Calculated properties

Formula & Space group & Theory & Remark & Result & experiment \\
\hline
LiDyS₂ & P6₃mc & DFT-HSE06 & 4f levels left out & calculated bandgap 2.96 eV & - \\
Pa₂MnSi₄ & Amm2 & DFT-r2SCAN & - & density 8.23 g/cm³; atomisation energy per atom 5.41 eV atom⁻¹; electronic density of states at the Fermi level N(E_F) 0.568 per eV per atom & - \\
Eu2Au2Cd & Immm & DFT-r2SCAN & - & shear modulus of elasticity 21 GPa; E 56 GPa & - \\
Li₂VO₃ & R3̄c & DFT-r2SCAN & - & density 3.90 g/cm³; atomisation energy per atom 5.13 eV atom⁻¹; electronic density of states at the Fermi level N(E_F) 0.202 per eV per atom & - \\
Ra2LaTaO6 & C2/m & r2SCANh & - & volume per atom 16.7 A^3/atom & - \\
CsAuHg & P4/nmm & DFT-r2SCAN & - & density 8.28 g/cm³; atomisation energy per atom 1.82 eV atom⁻¹ & - \\
AgHgOI & Pmma & r2SCAN+rVV10 & - & calculated smallest direct band-gap energy E_g,dir 0.99 eV & - \\
Rb₂VO₃ & P2₁/m & r2SCAN+U & the magnetic order is undecided & largest local moment 0.74 μ_B; saturation magnetisation μ_0M_s 0.11 T; min(E_non-FM) − E_FM 0.0 meV per magnetic atom & - \\
polarite (Pd₂PbBi) & - & DFT-r2SCAN & - & volume per atom 21.2 A^3/atom & - \\
GdFeSi & P4/nmm & DFT-r2SCAN & - & largest local moment 7.27 μ_B; saturation magnetisation μ_0M_s 1.13 T; Fermi-level spin polarization magnitude 0.0 %; min(E_non-FM) − E_FM -19 meV per magnetic atom & saturation moment per atom 2.37 μB (PbFCl type) \\
CrVO4-type indium phosphate & - & r2SCAN+rVV10 & - & volume per atom 12.0 A^3/atom & volume 11.75 Å³/atom (diffraction) \\
Rb2Ba2Te3 & I213 & r2SCAN+rVV10 & - & density 4.76 g/cm³; atomisation energy per atom 3.63 eV atom⁻¹ & - \\
chromium(III) chloride & R3̄c & DFT-r2SCAN & - & volume per atom 20.6 A^3/atom & CrCl3 (P3212): volume 22.60 Å³/atom (diffraction) \\
Tb₄MnNi₃Si₄ & Pm & DFT-r2SCAN & 4f moments left out & net spin moment 0.00 Bohr magnetons per atom & - \\
Tl₂PdBr₆ & Fm3̄m & r2SCAN+rVV10 & - & ΔH_f -0.66 eV atom⁻¹ & - \\
InCl & P213 & r2SCAN+rVV10 & - & volume per atom 29.3 A^3/atom & - \\